Calculated properties

* (100) Ba2Nb2O7 surface (Cmc2_1), Ba2Nb2O7-terminated, with Ba2Nb2O7 beneath, from the bulk band edges: r2SCAN electron affinity 2.20 eV
* (101) F4FeSn surface (P-1), F-terminated, with Fe beneath, from the bulk band edges: r2SCAN+U electron affinity 2.85 eV
* (001) ordered Rb0.5Li0.5Br surface (Cmcm), terminated by a half-occupied layer of RbLiBr, with Br beneath, from the bulk band edges: r2SCAN+rVV10 electron affinity 0.90 eV
* (11-20) NaS7SiY3 surface (P6_3), terminated by a half-occupied layer of Na2Si2S2, with 2 S beneath, from the bulk band edges: r2SCAN electron affinity 3.33 eV
* thallium lead iodide (TlPbI3) (Cmcm), (010)-oriented surface, terminated by a half-occupied layer of Tl, with 2 I beneath, from the bulk band edges: r2SCAN+rVV10 electron affinity 3.17 eV
* indium monoselenide (InSe) (Pnnm), (010)-oriented surface, Se-terminated, with In beneath, from the bulk band edges: r2SCAN+rVV10 electron affinity 5.26 eV [observed: InSe (layered, R3m): electron affinity 4.45 eV (few layers)]
* (20-1) LaO6Y3 surface (C2), LaO2-terminated, with Y2O beneath, from the bulk band edges: r2SCAN electron affinity 0.74 eV
* RbAlF4 (P4/mbm), (001) surface, ending in half a plane of Rb over F, from the bulk band edges: r2SCAN electron affinity -1.93 eV
* (130) Ba3Sb4 surface (Fdd2), terminated by a half-occupied layer of Sb, with a half-occupied layer of Sb, 2.5 Ba (out of 3 Ba) and Sb beneath, from the bulk band edges: r2SCAN+rVV10 electron affinity 2.85 eV
* (10-1) BaSe4SiSn surface (P2_1/m), Sn-terminated, with Se beneath, from the bulk band edges: HSE06 electron affinity 2.67 eV
* (100) half-Heusler BiCoZr surface, terminated by a half-occupied layer of Co, with ZrBi beneath, from the bulk band edges: r2SCAN electron affinity 2.97 eV
* (100) Yb2(C2O4)(HPO3)2·4H2O surface (P-1), terminated by OH (out of OH2), with H (out of OH2) and O beneath, from the bulk band edges: HSE06 electron affinity 3.88 eV
* MgFe2O4 (Cmcm), (100) surface, ending in MgFe2O4 over MgFe2O4, from the bulk band edges: r2SCAN+U electron affinity 4.32 eV
* (0001) MgO6Rh2Sn surface (R3), Sn-terminated, with 3 O beneath, from the bulk band edges: HSE06 electron affinity 1.94 eV
* (10-12) CuMgP2Y surface (P3m1), P-terminated, with Mg beneath, from the bulk band edges: r2SCAN electron affinity 3.36 eV
* potassium phosphide (K3P) (P6_3/mmc), (0001)-oriented surface, K-terminated, with KP beneath, from the bulk band edges: r2SCAN+rVV10 electron affinity 1.57 eV
* (10-10) F6GaLiPd surface (P-31c), terminated by a half-occupied layer of Pd2F4, with LiGaF4 beneath, from the bulk band edges: HSE06 electron affinity 4.67 eV
* CdZnSe2 (P-4m2), (001) surface, ending in half a plane of Zn over Se, from the bulk band edges: r2SCAN+rVV10 electron affinity 4.39 eV
* P2TeS6 (R3), (0001) surface, ending in 3 S over P, from the bulk band edges: r2SCAN+rVV10 electron affinity 4.61 eV
* C10H8O6Zn (C2/c), (010) surface, ending in 2 H over 2 O, from the bulk band edges: r2SCAN+rVV10 electron affinity 3.36 eV
* (10-2) BiRbS4Si surface (P2_1/c), Bi-terminated, with 2 S beneath, from the bulk band edges: HSE06 electron affinity 3.28 eV
* (001) ordered In0.5Al0.5P surface (I-42d), terminated by a half-occupied layer of InAl, with 2 P beneath, from the bulk band edges: r2SCAN electron affinity 3.20 eV
* (201) Ni3O4 surface (Cmmm), O-terminated, with Ni3O2 beneath, from the bulk band edges: HSE06 electron affinity 4.55 eV
* open-framework Si (Si24) (Cmcm), (010) surface, ending in Si over Si, from the bulk band edges: HSE06 electron affinity 3.89 eV [observed: Si (cubic, Fd-3m): electron affinity 4.05 eV]